* CaMg₄Ir [Pmma]: PBEsol shear modulus μ 25 GPa, tensile modulus 63 GPa
* InAlTe₂ [I4/mcm]: HSE06 n-type Fermi surface complexity factor N_v*K* from HSE06 1, HSE06 electron effective mass along the lightest direction 0.39 m_e, m_e* (HSE06, heaviest direction) 0.45 m_e, smallest HSE06 direct gap between the first and second conduction bands near the band edge 1.9 eV, assured Fermi surface complexity factor for electrons from HSE06 1, assured electron density-of-states effective mass (HSE06) 0.41 m_e
* Sn2Se3 [P-3m1]: the Boltzmann equation for a metal (on r2SCAN's electron-phonon coupling, with PBEsol's spin-orbit correction) electron λ_mfp (300 K, r2SCAN, any SOC correction applied) 3.8 nm, phonon-limited electrical resistivity at 300 K 125.86 μΩ-cm, r2SCAN resistivity of a square wire of width 8 nm at 300 K, including any spin-orbit correction 141.2 μΩ-cm, r2SCAN Drude scattering time τ of electrons at 300 K, including any SOC correction 6.0 fs, r2SCAN electrical resistivity anisotropy ratio (max/min, including any SOC correction) 1.77, minimum over directions of the phonon-limited resistivity ρ at 300 K (r2SCAN, with SOC correction if any) 107.65 μΩ-cm
* Zr₂CoCuSn₂ [I4̄2d]: r2SCAN compression modulus 126 GPa
* LaTlSn₂ [P4/mmm]: r2SCAN+rVV10, from the optical spectrum conduction-electron plasma energy 5.41 eV
* Cs₂LiIr(CN)₆ [Fm3̄m]: r2SCAN net magnetization 0.00 Bohr magnetons per atom
* Sc₅SiSe₅ [C2/m]: anisotropic Eliashberg theory in r2SCAN anisotropic Eliashberg T_c (r2SCAN) 0.0 K
* seligmannite PbCuAsS₃: r2SCAN formation energy -0.40 eV per atom
* MnTaO₄ [P1̄]: Boltzmann equation in r2SCAN+U κ_C/(κ_P + κ_C) at T = 300 K (r2SCAN+U phonon BTE) 4.29 %, r2SCAN+U BTE mode-averaged phonon linewidth normalized by frequency at 300 K 1.57 %
* C15 CaPd₂ [Fd3̄m]: PBEsol intrinsic resistivity at 300 K 17.8 μΩ-cm
* YZr₂Ru₃ [P4/mmm]: anisotropic Eliashberg theory in r2SCAN anisotropic Eliashberg T_c (r2SCAN, with any spin-orbit correction) 0.0 K
* DyICl2 [C2/m]: rev-vdW-DF2 formation energy -2.10 eV per atom
* AuSbF₆ [R3̄]: PBE0 net magnetization 0.00 Bohr magnetons per atom
* chalcopyrite AIS: HSEsol volume 23.9 Å^3/atom; vs experiment: volume 24.16 Å³/atom (diffraction)
* Zr₆Ru₇Al₁₆ [Fm3̄m], at: X: PBEsol, harmonic lowest zone-centre optic phonon wavenumber calculated with PBEsol (negative when imaginary) 60 cm^-1, highest Γ-point phonon frequency without LO-TO splitting (PBEsol) 385 cm^-1, PBEsol frequency of the softest cell-doubling mode (negative values denote imaginary modes) -52 cm^-1, most negative phonon frequency (PBEsol, 0 if no imaginary modes) -52 cm^-1, ω_max (PBEsol phonons) 389 cm^-1, PBEsol minimum X-point phonon frequency (imaginary modes listed as negative) -52 cm^-1
* Sc₅MgIn₂ [Amm2]: r2SCAN shear modulus μ 35 GPa, tensile modulus 90 GPa